Ge3CO8 in #5
functional: GGA-PBEsol
formation energy: -1.48 eV/atom

Sr2TiSnO6 in #123
functional: GGA-PBE
formation energy: -2.66 eV/atom

ordered PtS0.5Se1.5 in #10
functional: r2SCAN+D3(BJ)
formation energy: -0.46 eV/atom

diaspore (HAlO2) in Pnma
functional: PBEsol+D3(BJ)
remark: doubtful: it includes the strain energy of another functional's geometry
formation energy: -2.42 eV/atom
expt.: formation enthalpy = -1000 kJ/mol (evaluated fit to measured solubilities and phase equilibria)

W2TiSi3 in #8
functional: WC
remark: doubtful: it includes the strain energy of another functional's geometry
formation energy: -0.36 eV/atom

Au4N3F3 in C2
functional: optB88-vdW
remark: doubtful: it includes the strain energy of another functional's geometry
formation energy: 0.29 eV/atom

ordered Hf0.5Zr0.5O2 in #119
functional: GGA-PBEsol
formation energy: -3.51 eV/atom

Al6PAs3Sb2 in #25
functional: r²SCAN
remark: doubtful: it includes the strain energy of another functional's geometry
formation energy: -0.48 eV/atom

PbZnTe2 in #166
functional: SevenNet-0 (machine-learned potential)
formation energy: -0.32 eV/atom

Ca3BiPO8 in #160
functional: SevenNet-0 (machine-learned potential)
formation energy: -2.22 eV/atom

Sn2PbSi in #11
functional: MACE-MPA-0 (machine-learned potential)
formation energy: 0.21 eV/atom

MnSi2 in #225
functional: DFT-LDA
remark: doubtful
formation energy: -0.12 eV/atom

ordered TiS1.5Te0.5 in #166
functional: SevenNet-l3i5 (machine-learned potential)
formation energy: -1.13 eV/atom

TaNbW2 in P2/m
functional: GGA-PBE
remark: doubtful: it includes the strain energy of another functional's geometry
formation energy: -0.03 eV/atom

Cs2ZrF4Cl2 in P4/mmm
functional: r²SCAN
formation energy: -2.82 eV/atom

H2HgSnO4 in Pmc21
functional: GGA-PBE
remark: doubtful: it includes the strain energy of another functional's geometry
formation energy: -1.02 eV/atom

SnZnSSe in #26
functional: r2SCAN+rVV10
formation energy: -0.54 eV/atom

Cr2S3 in #148
functional: r²SCAN
remark: doubtful: it includes the strain energy of another functional's geometry
formation energy: -1.00 eV/atom
expt.: Cr2S3 (phase not stated): formation enthalpy = -110 kcal/mol (298 K)

ZrSi3O8 in #21
functional: DFT-LDA
remark: doubtful: it includes the strain energy of another functional's geometry
formation energy: -3.03 eV/atom

MnFeNi6 in #123
functional: GGA-PBE
formation energy: -0.11 eV/atom

Sc2TiO5 in Cmc21
functional: GGA-PBE
formation energy: -3.47 eV/atom

Cr6ZnGeC2 in P4/mmm
functional: LAK
remark: doubtful: it includes the strain energy of another functional's geometry
formation energy: 0.53 eV/atom

CaSrZr2O6 in #38
functional: MACE-MPA-0+D3(BJ) (machine-learned potential)
formation energy: -3.39 eV/atom

Rb2SCl3I3 in #160
functional: GGA-PBEsol
formation energy: -0.92 eV/atom